Calculated properties

| Crystal | Space group | Case | Theory | Remark | Result | lab value |
|---|---|---|---|---|---|---|
| RuTiSr2O6 | P4/mbm | under biaxial strain of +1% in the (001) plane | PBE | - | calculated bandgap energy 0.00 eV | - |
| moissanite-6H (silicon carbide) | - | P63mc symmetry prior to optimization | MEAM (force field) | - | mean atomic volume 10.4 A^3/atom | volume 10.36 Å³/atom (6-layer polytype, diffraction) |
| K6ZnS4 | P63mc | -1.5% uniaxial strain along [11-20] | HSE06@PBE | - | calculated lowest direct bandgap 3.090 eV | - |
| ordered In0.5Ga0.5S | R3m | - | LDA (VWN) | - | calculated lowest direct bandgap 0.712 eV | - |
| AlNb6Sb | Pm-3 | - | optB88-vdW | - | average DOS within approximately ±0.2 eV of the Fermi level 1.308 states/eV per atom | - |
| Nb2W2S5TeSe2 | Pm | +2.25% shear strain between [010] and [100] | PBE+D3(BJ) | - | calculated bandgap energy 0.00 eV | - |
| TaP | P-6m2 | on the lattice of MoP | optB88-vdW | - | average DOS within approximately ±0.2 eV of the Fermi level 0.156 states/eV per atom; mean Fermi velocity ⟨vF⟩ 4.433 10⁵ m/s | - |
| half-Heusler SnPtMn | - | under biaxial strain of -1% in the (111) plane | SevenNet-0 (machine-learned potential) | - | strain energy 1.301 meV per atom; average of the two in-plane principal stresses (tension taken as positive) -1.027 GPa | - |
| TiO2 (titania) | P42/mnm | lattice fixed to that of GeO2 | PBE | - | lowest zone-center optical phonon frequency (negative if imaginary) 15.19 cm⁻¹; average electronic part of the relative permittivity 7.799; directionally averaged long-wavelength refractive index 2.793 | unstrained TiO2 (rutile, P42/mnm): electronic permittivity 7.33 (low temperature), refractive index 2.76 (average) |
| BiPbO2 | P63/mmc | on the lattice of AuPbO2 | TPSS | - | calculated bandgap energy 0.00 eV | - |
| Cr3HfN4 | Pm-3m | - | r2SCAN | not the ground state | compression modulus 259 GPa | - |
| AgMo | Cmmm | +2% uniaxial strain parallel to [001] | PET-OMAD-S (machine-learned potential) | - | mean atomic volume 15.8 A^3/atom | - |